## ReCl3 (R-3m)
rVV10 results
lattice constant a: 10.435 Å
lattice constant c: 19.475 Å
measured: a = 10.33, c = 20.36 Å (diffraction)

## B1 zirconium nitride
rev-vdW-DF2 results
lattice constant a: 4.578 Å
measured: a = 4.576 Å (cubic, powder)

## MoO<sub>7</sub>SeZn<sub>2</sub> (P2<sub>1</sub>)
AM05 results
lattice constant a: 5.131 Å
lattice constant b: 8.516 Å
lattice constant c: 7.317 Å
cell angle β: 99.67 degrees

## L12 Al<sub>3</sub>Li
BLYP results
lattice constant a: 4.084 Å
measured: a = 4.01 Å (δ' (L12))

## C14 GdRu<sub>2</sub>
HSEsol results
lattice constant a: 5.176 Å
lattice constant c: 8.960 Å
measured: a = 5.271, c = 8.904 Å (MgZn2 type)

## 3C-aluminum nitride
HSE06 results
lattice constant a: 4.365 Å
measured: a = 4.38 Å (zincblende)

## 1T-titanium disulfide
PBE0 results
lattice constant a: 3.412 Å
lattice constant c: 6.548 Å
measured: a = 3.408, c = 5.7 Å (hexagonal)

## CeSn<sub>3</sub> (Pm-3m)
optB88-vdW results
lattice constant a: 4.739 Å
measured: a = 4.722 Å (ordered Cu3Au type)

## Na<sub>2</sub>OSb<sub>2</sub>Ti<sub>2</sub> (I4/mmm)
r²SCAN+D3 results
lattice constant a: 4.146 Å
lattice constant c: 16.251 Å
measured: a = 4.16, c = 16.558 Å (anti-K2NiF4 type, 150 K, powder neutron diffraction)

## F<sub>12</sub>H<sub>24</sub>N<sub>6</sub>O<sub>12</sub>S<sub>3</sub>Sb<sub>4</sub> (P3)
HSE06 results
remark: it relaxed far from the starting structure
lattice constant a: 17.396 Å
lattice constant c: 7.617 Å
measured: a = 16.993, c = 7.514 Å (trigonal, single crystal, 153 K, X-ray diffraction)

## Sr2YbNbO6 (P21/c)
HSE06 results
lattice constant a: 5.774 Å
lattice constant b: 5.833 Å
lattice constant c: 10.001 Å
cell angle β: 125.06 degrees
measured: a = 5.79, b = 5.817 Å (295 K, neutron powder diffraction, on the paper's own axes)

## tetragonal thallium indium ditelluride
rVV10 results
lattice constant a: 8.664 Å
lattice constant c: 7.343 Å
measured: a = 8.478, c = 7.186 Å (diffraction)

## tetragonal Ge<sub>3</sub>Ru<sub>2</sub>
r²SCAN0 results
lattice constant a: 5.683 Å
lattice constant c: 9.184 Å
measured: a = 5.67, c = 9.184 Å (diffraction)

## tetragonal diiron boride
rVV10 results
lattice constant a: 5.063 Å
lattice constant c: 4.231 Å
measured: a = 5.109, c = 4.249 Å

## zinc blende gallium antimonide (F-43m)
BEEF-vdW results
lattice constant a: 6.272 Å
measured: a = 6.095 Å (zincblende, 77 K)

## trippkeite (copper(II) metaarsenite)
PBE results
lattice constant a: 9.164 Å
lattice constant c: 5.645 Å
measured: a = 8.59, c = 5.56 Å (diffraction)